Simulation summary

[PBE+U] NaCoV2O6 [C2/m]: largest on-site spin moment = 1.020 Bohr magnetons
[PBE+U] Na2CoMnF7 [Imma]: atomic volume = 13.4 A^3/atom
[MACE-MPA-0 (machine-learned potential)] CaNb2O6 [R3] (remark: without LO-TO splitting): ω_max(Γ) = 869 cm⁻¹; vs expt.: CaNb2O6 (Pbcn): highest zone-centre phonon 904 cm⁻¹ (powder, FT-Raman at room temperature)
[r²SCAN] In3Ga2P2As3 [R3m], biaxially strained by +1% in the (0001) plane: calculated electronic band gap = 0.26 eV
[SevenNet-0 (machine-learned potential)] AuGaO3 [C2/c]: heat of formation = -0.84 eV atom⁻¹
[LDA] Mg5ZnS5Se [P2]: atomic volume = 22.3 A^3/atom
[PBE+D3(BJ)] BiSbS3 [R3m]: modulus of rigidity (Hill average) = 24.57 GPa, aggregate Young's modulus Y (VRH) = 60.55 GPa, elastic tensor component C11 = 97.31 GPa, elastic tensor component C12 = 27.50 GPa, elastic tensor component C13 = 20.86 GPa
[mBJ] Ca2NiWO6 [I4/m]: net magnetic moment μ = 0.20 μB/atom